[r²SCAN] lanthanum cobalt hydride (LaCoH4) in Cmcm: cell volume per atom = 10 Å^3/atom
[r²SCAN] calcium tantalum iridium germanide (Ca2TaIr4Ge3) in P-4m2: cell volume per atom = 18 Å^3/atom
[r²SCAN] Co2NbGa in Fm-3m: cell volume per atom = 13 Å^3/atom; vs experiment: volume = 13.17 Å³/atom (diffraction)
[r²SCAN] sodium copper molybdenum oxide (Na4CuMo3O12) in P-1: cell volume per atom = 14 Å^3/atom; vs experiment: volume = 14.29 Å³/atom (diffraction)
[r²SCAN] strontium americium tantalum oxide (Sr2AmTaO6) in P21/c: cell volume per atom = 15 Å^3/atom
[r²SCAN] zirconium iridium silicide (Zr2Ir3Si) in R-3m: cell volume per atom = 16 Å^3/atom
[r²SCAN] BLa2Pt6Si in I4mm: cell volume per atom = 18 Å^3/atom
[r²SCAN] zirconium rhodium antimonide (Zr5RhSb3) in P63/mcm: cell volume per atom = 21 Å^3/atom
[r²SCAN] sodium gold sulfide (NaAuS3) in C2/c: cell volume per atom = 24 Å^3/atom
[r²SCAN] AgAu2Al2 intermetallic in P-1: cell volume per atom = 17 Å^3/atom
[r2SCAN+rVV10] Ag2CuCdBr6 in P1: cell volume per atom = 26 Å^3/atom
[r²SCAN] Ti3V2Mo3 intermetallic in Immm: cell volume per atom = 15 Å^3/atom
[r²SCAN] niobium nickel silicide (NbNi15Si4) in P4/mmm: cell volume per atom = 11 Å^3/atom
[r²SCAN] Sr4CaF10 in I4/m: cell volume per atom = 16 Å^3/atom
[r²SCAN] lithium tungsten oxide (Li6WO6) in R-3: cell volume per atom = 9 Å^3/atom
[r2SCAN+rVV10] cerium yttrium bromide (CeYBr5) in P21/m: cell volume per atom = 30 Å^3/atom
[r2SCAN+U] FeO8PbSe2 in C2/m: cell volume per atom = 15 Å^3/atom
[r²SCAN] Ca2Pd2Sn intermetallic in Immm: cell volume per atom = 23 Å^3/atom
[r2SCAN+rVV10] GaSnBr3 in R3c: cell volume per atom = 33 Å^3/atom
[r²SCAN] Zr3TiCu2 in P4mm: cell volume per atom = 18 Å^3/atom
[r²SCAN] SrCa12Mg6 intermetallic in R-3: cell volume per atom = 37 Å^3/atom
[r2SCAN+rVV10] potassium ruthenium bromide (K2RuBr6) in C2/m: cell volume per atom = 29 Å^3/atom
[r²SCAN] Ti5Ge3 in P63/mcm: cell volume per atom = 16 Å^3/atom; vs experiment: volume = 16.06 Å³/atom (diffraction)
[r²SCAN] Ba5Ag2Zn intermetallic in I4/mcm: cell volume per atom = 42 Å^3/atom
[r²SCAN] zirconium titanium germanide (ZrTiGe) in P4/nmm: cell volume per atom = 18 Å^3/atom
[r²SCAN] Mg16TaAl12 in I-43m: cell volume per atom = 19 Å^3/atom
[r²SCAN] Sc2Co2Cu intermetallic in P4/mbm: cell volume per atom = 15 Å^3/atom
[r²SCAN] MnPt4Cu intermetallic in P21/m: cell volume per atom = 15 Å^3/atom
[r²SCAN] Ca3Ga in P42/n: cell volume per atom = 33 Å^3/atom
[r²SCAN] LaY5Rh6 intermetallic in Immm: cell volume per atom = 20 Å^3/atom
[r²SCAN] niobium nickel carbide (Nb3Ni3C) in Fd-3m: cell volume per atom = 13 Å^3/atom
[r2SCAN+U] FeO13Pb4Sb3 in R3m: cell volume per atom = 14 Å^3/atom